Computed values

We ran DFT-r2SCAN on scheelite-type PbMoO4 (remark: without LO-TO splitting) and found that its highest zone-center phonon is 884 cm-1. In experiments on PbMoO4 (I41/a), the highest zone-centre phonon is 876 cm⁻¹ (tetragonal wulfenite, powder, Raman spectroscopy). When bcc Nb is calculated with vdW-DF2, the lattice constant a is 3.379 Å. In experiments on Nb (Im-3m), a = 3.301 Å (bcc, 298 K). We ran CAM-B3LYP on alpha-Bi2O3 (P2_1/c) (at the r2SCAN geometry) and found that its calculated band gap is 6.16 eV. In experiments on it, the band gap is 2.8 eV (α, monoclinic). We ran r2SCANh on La10OSe14 (I4_1/acd) and found that its calculated band gap is 2.43 eV. We ran r2SCANh on Th3N4 (R-3m) and found that its calculated band gap is 2.41 eV. When it is measured, the band gap is 1.7 eV. We ran DFT-HSE06 on topaz-OH (Al2SiO4(OH)2) (Pnma) and found that its calculated band gap is 7.50 eV. We ran DFT-r2SCAN on Cu2ZnSiS4 (Pmn21) and found that its lattice constant a is 7.314 Å, its lattice constant b is 6.406 Å and its lattice constant c is 6.115 Å. Experiment gives Cu2ZnSiS4 (Pmn21) a = 7.437, b = 6.4, c = 6.139 Å (296 K, diffraction, on the paper's own axes). When CuSiO3·H2O (R-3) is calculated with rev-vdW-DF2, the calculated least direct gap is 0.79 eV. As measured, it has a band gap of 3.8 eV (rhombohedral dioptase, hexahydrate, powder, 300 K, UV-VIS reflectance).